Calculated properties

Q: What does HSE06 give for CuPO2 in No. 122 (remark: doubtful: it relaxed to a cell whose proportions differ from the given one's by over 8%; without LO-TO splitting)?
A: The top optical phonon is 373 cm⁻¹.

Task: estimate the PBEsol result for TiNbN2 in No. 51 (remark: without LO-TO splitting).
Answer: top optical phonon 707 cm⁻¹

Task: estimate the r2SCAN result for sanmartinite (ZnWO4) (ε_[001] = -1.2%, uniaxial) (remark: without LO-TO splitting).
Answer: top optical phonon 902 cm⁻¹
When unstrained ZnWO4 (P2/c) is measured, the highest zone-centre phonon is 906 cm⁻¹ (Raman spectroscopy).

Task: estimate the PBEsol result for hexagonal Ga2S3 (biaxial ε∥ = -1%, (11-20) plane) (remark: without LO-TO splitting).
Answer: top optical phonon 396 cm⁻¹
In the lab, unstrained Ga2S3 (Cc) shows a highest zone-centre phonon of 407 cm⁻¹ (powder, Raman scattering).

Q: What does rev-vdW-DF2 give for K2NiF4-type Ca2SiO4 in I4/mmm (remark: without LO-TO splitting)?
A: The top optical phonon is 737 cm⁻¹.

Q: What does r2SCAN+D3(BJ) give for MgY2Te4 in No. 166 (remark: without LO-TO splitting)?
A: The top optical phonon is 241 cm⁻¹.

Q: What does r2SCAN give for ordered In0.2Ga0.8As0.4Sb0.6 in No. 44 (biaxial ε∥ = +2%, (001) plane) (remark: without LO-TO splitting)?
A: The top optical phonon is 243 cm⁻¹.

Task: estimate the r2SCAN result for KHClI in No. 6 (2 GPa) (remark: without LO-TO splitting).
Answer: top optical phonon 1295 cm⁻¹

Task: estimate the r2SCAN result for MgRhNiIn in F-43m (remark: without LO-TO splitting).
Answer: top optical phonon 284 cm⁻¹

Task: estimate the PET-OMat-S (machine-learned potential) result for ordered AlP0.25As0.75 in No. 25 (remark: without LO-TO splitting).
Answer: top optical phonon 405 cm⁻¹

Task: estimate the HISS result for Zr2Ge in No. 140 (remark: without LO-TO splitting).
Answer: top optical phonon 263 cm⁻¹

Task: estimate the PET-OMAD-S+D3(BJ) (machine-learned potential) result for Ir2SnPb3 in No. 224 (+4.5% shear, axes [001] and [110]) (remark: without LO-TO splitting).
Answer: top optical phonon 155 cm⁻¹